Calculated properties

1. YHfNi4Ga2 (space group P-6m2): AM05 density of states within about 0.2 eV of the Fermi level 0.650 states/eV per atom
2. Tl2SnHg2Te4 (space group C2/m): HISS+SOC mean electron effective mass 0.20 electron masses
3. manganese aluminum (MnAl) (space group Pm-3m): WC net magnetic moment 0.99 μB per atom
4. BaScAl (space group I4/mmm): HSE06 (remark: doubtful: the average over energy may be far from the value at the Fermi level itself, and can even change the other way) density of states within about 0.2 eV of the Fermi level 0.346 states/eV per atom
5. Ba3Ga3Ge2SbO14 (space group P321): r²SCAN lowest optical phonon at the zone centre (negative if imaginary) 76.78 cm⁻¹, mean electronic relative permittivity 3.337, long-wavelength refractive index (mean over directions) 1.827, birefringence (extraordinary less ordinary index) 0.012
6. In4NP2Bi (space group Pmm2): HSE06 volume 25.3 Å³ per atom
7. Sn3PtS3Se5 (space group P3m1): r2SCAN+rVV10 formation energy -0.47 eV per atom
8. Cs3Au2Br (space group Immm), at 2 GPa: r²SCAN (remark: without LO-TO splitting) highest zone-center phonon frequency 106 cm⁻¹
9. lithium tetraiodoaluminate (LiAlI4) (space group I-4), (100) biaxial strain, ε_∥ = -1.5%, ε_⊥ = 0: GGA-PBEsol lowest optical phonon at the zone centre (negative if imaginary) 30.13 cm⁻¹
10. AgCuHgSiTe4 (space group I-4): HSE06 calculated band gap 0.71 eV
11. calcium zirconate (CaZrO3) (space group R-3): GGA-PBEsol (remark: without LO-TO splitting) highest zone-center phonon frequency 645 cm⁻¹
12. LiY2Ag (space group P4/mmm): GGA-PBEsol bulk modulus 47 GPa
13. Rb2Ca2H4ClF (space group I4/mmm): rVV10 formation energy -1.32 eV per atom
14. CdSiPBi (space group I212121), +2.4% axial strain along [010] at fixed cross-section: AM05 energy relative to the unstrained cell 3.612 meV/atom, uniaxial stress, positive in tension 1.871 GPa
15. Sc5Co4Ni (space group P4/mmm), uniaxial [100] strain of +2.4%: SevenNet-l3i5 (machine-learned potential) lowest optical phonon at the zone centre (negative if imaginary) 45.14 cm⁻¹
16. RaMgPH (space group P3m1), +1% (0001) biaxial strain: GGA-PBEsol static dielectric constant 15.4
17. MgZn2Se3 (space group P-3m1): r²SCAN (remark: doubtful: the gap is so narrow that the bands may be inverted) mean electron effective mass 0.20 electron masses
18. GaAlN2 (space group R3m), pressure: 6 GPa: LDA volume 10.3 Å³ per atom
19. AgIn2PSe2 (space group I-4m2), -0.5% biaxial strain in the (001) plane: HSE06 (remark: without LO-TO splitting) highest zone-center phonon frequency 322 cm⁻¹
20. In2Sc3N5 (space group R3m): MACE-MPA-0 (machine-learned potential) lowest optical phonon at the zone centre (negative if imaginary) 50.65 cm⁻¹
21. scandium tantalate (ScTaO4) (space group I-4m2), -2.25% axial strain along [001] at fixed cross-section: r²SCAN (remark: without LO-TO splitting) highest zone-center phonon frequency 699 cm⁻¹
22. MgScIrRh (space group F-43m): r²SCAN density of states within about 0.2 eV of the Fermi level 0.392 states/eV per atom, mean Fermi velocity 8.135 10⁵ m/s, Drude plasma energy (mean over directions) 6.663 eV, resistivity times mean free path, ρλ (mean over directions) 9.164 10⁻¹⁶ Ω m²
23. Ta3Cu2 (space group I4/mmm): r²SCAN lowest optical phonon at the zone centre (negative if imaginary) 98.84 cm⁻¹
24. In2Al2N3Sb (space group Pm): GGA-PBEsol volume 16.5 Å³ per atom
25. FeIr2 (space group P-3m1): LDA density of states within about 0.4 eV of the Fermi level 1.190 states/eV per atom, spin polarisation near the Fermi level 1.38 %, largest spin moment on one atom 2.201 μB
26. KNaSe6At2 (space group R3): r²SCAN volume 39.8 Å³ per atom
27. V2In3 (space group C2/m): GGA-PBEsol elastic Debye temperature 282.9 K
28. strontium zinc oxide (SrZnO2) (space group Cmcm), using the BaZnO2 cell parameters: rev-vdW-DF2 calculated band gap 1.60 eV [measured: SrZnO2 (Pnma): band gap = 3.95 eV (nanostructure, optical absorption edge)]
29. SrPtGa2Si (space group I4mm): r²SCAN resistivity from phonons at 300 K (in the basal plane) 19.65 μΩ cm, resistivity from phonons at 300 K (along c) 21.17 μΩ cm, electron-phonon coupling constant λ 0.517, electrons' mean free path at 300 K 7.093 nm
30. MnFe2Pt (space group I4/mmm): MACE-MPA-0 (machine-learned potential) (remark: not the ground state; doubtful: it relaxed to a cell whose proportions differ from the given one's by over 8%; without LO-TO splitting) highest zone-center phonon frequency 236 cm⁻¹
31. calcium metavanadate (CaV2O6) (space group C2/m): GGA-PBEsol mean electronic relative permittivity 3.821, long-wavelength refractive index (mean over directions) 1.955
32. Sr3ZnMg3Si2 (space group P-62m): PBEsol+D3(BJ) volume 24.2 Å³ per atom